PbBrI, isolated sheet; HSE06@PBE; calculated smallest direct gap: 3.802 eV
ZrO2 (P42/nmc), -2.4% biaxial strain in the (110) plane; mBJ; electron band mass: 0.96 m_e
B2 PdAl (Pm-3m); MACE-MPA-0 (machine-learned potential); aggregate compressional wave velocity VP: 5.152 km/s; polycrystalline transverse sound velocity: 2.309 km/s; elastic-constant Debye temperature TD: 319.1 K
wurtzite cadmium selenide, -1.5% uniaxial strain along [0001]; optB88-vdW; atomic volume: 29.5 Å3/atom; vs experiment: unstrained CdSe (P63mc): volume = 28.05 Å³/atom (diffraction)
Tb2BiO2 (I4/mmm, no. 139); WC; magnetic moment: 2.37 μB per atom
In2GaAlO4 (P-31m, no. 162), -1.5% biaxial strain in the (0001) plane, other dimensions held; DFT-PBE (remark: doubtful); mean density of states in a window of roughly ±0.4 eV centred on EF: 0.036 states/eV per atom
ZnO (P42/mnm); vdW-DF-cx; calculated smallest direct gap: 0.962 eV; vs experiment: ZnO (adamantine, P63mc): band gap = 3.3 eV (300 K)
Ga3P2As (Cc, no. 9); PET-OMat-S (machine-learned potential); atomic volume: 21.8 Å3/atom
Hf3Zr3N4 (Cm, no. 8); DFT-PBEsol; mean density of states in a window of roughly ±0.2 eV centred on EF: 0.457 states/eV per atom
Pb2HfSnO6 (P4/mmm, no. 123); PBEsol+U; calculated smallest direct gap: 2.380 eV
TiSiC2 (P3m1, no. 156), +0.75% biaxial strain in the (0001) plane; DFT-HSE06; calculated energy gap: 1.76 eV
RhAl3 (Pm-3m, no. 221), +2% uniaxial strain along [111], other dimensions held; DFT-PBEsol; average nearest-neighbor distance ⟨dNN⟩: 2.724 Å; shortest Rh–neighbor distance in the first coordination shell: 2.724 Å; distance from Rh to its farthest first-shell neighbor: 2.760 Å
antimony telluride (R-3m, no. 166), +3% biaxial strain in the (0001) plane; DFT-HSE06 (remark: doubtful: the step to a band edge, which was taken from another method's bands, may not hold here); calculated energy gap: 0.00 eV; vs experiment: unstrained Sb2Te3 (R-3m): band gap = 0.28 eV
GaN, sheet; DFT-PBEsol; hole effective mass mh* harmonically averaged over directions: 1.211 m_e
ZnCdGaAl3O8 (R3m, no. 160); DFT (LDA); hole effective mass mh* harmonically averaged over directions: 0.992 m_e
ZrTaC2 (R-3m, no. 166), +2% uniaxial strain along [0001]; DFT-PBEsol; mean lateral strain ε_lat: -0.479 %
TeMoO6 (Pmm2, no. 25), at 12 GPa; DFT-PBE; lattice constant a: 3.730 Å; lattice parameter b: 7.454 Å; lattice constant c: 3.785 Å; ρ_calc: 5.042 g/cm³; average nearest-neighbor distance ⟨dNN⟩: 1.835 Å; shortest Te–neighbor distance in the first coordination shell: 1.865 Å
SnGe7Te8 (Cm); r2SCAN+rVV10; hole effective mass mh* harmonically averaged over directions: 0.377 m_e
lautite (CuAsS) (Pnma, no. 62); DFT-PBEsol; calculated energy gap: 0.00 eV
InGaSe2 (I222, no. 23); SevenNet-l3i5 (machine-learned potential) (remark: without LO-TO splitting); top zone-centre optical mode: 244 cm-1
CsKGe2Cl6 (P4/mmm, no. 123), at 6 GPa; DFT-PBEsol; calculated energy gap: 0.00 eV
vacancy-ordered double perovskite Rb2ZrCl6 (Fm-3m); DFT-r2SCAN; bulk modulus B0: 15 GPa
In4C2Ge (R3m); rev-vdW-DF2; atomic volume: 20.8 Å3/atom
TaVTe8 (P422, no. 89); DFT-PBE; mean density of states in a window of roughly ±0.2 eV centred on EF: 0.310 states/eV per atom; near-EF spin polarization: 1.99 %; largest local magnetic moment (spin contribution): 0.647 Bohr magnetons
C40 VSi2 (P6422); DFT-PBE; mean density of states in a window of roughly ±0.2 eV centred on EF: 0.587 states/eV per atom
PtFe (R-3m, no. 166); revTPSS; magnetic moment: 1.58 μB per atom; vs experiment: PtFe (P4/mmm): net moment = 1.7 μB/atom
ceria (CeO2) (Fm-3m), +1.5% biaxial strain in the (111) plane, other dimensions held; DFT-PBEsol; lowest optical phonon frequency at Γ (imaginary shown as negative): 252.6 cm-1; mean clamped-ion dielectric constant: 7.944; directionally averaged long-wavelength refractive index: 2.818; vs experiment: unstrained CeO2 (fluorite, Fm-3m): electronic permittivity = 5.31, refractive index = 2.1 (visible)
GaIn2BN4 (Cm, no. 8); DFT-PBE; atomic volume: 12.4 Å3/atom
Ti2MnFe (P4/mmm), +1.5% biaxial strain in the (001) plane; DFT-PBE; atomic volume: 13.4 Å3/atom
Nb2SSe3 (P3m1, no. 156); PBE+D3(BJ); lattice constant a: 3.391 Å; lattice constant c: 12.00 Å; ρ_calc: 6.317 g/cm³; average nearest-neighbor distance ⟨dNN⟩: 2.548 Å
Mo3Ru6Co (P3m1, no. 156); DFT-r2SCAN; mean density of states in a window of roughly ±0.2 eV centred on EF: 0.893 states/eV per atom; near-EF spin polarization: -0.69 %; largest local magnetic moment (spin contribution): 1.823 Bohr magnetons
yttrium oxide (R-3c, no. 167), -2.4% biaxial strain in the (11-20) plane, other dimensions held; WC; electron band mass: 0.51 m_e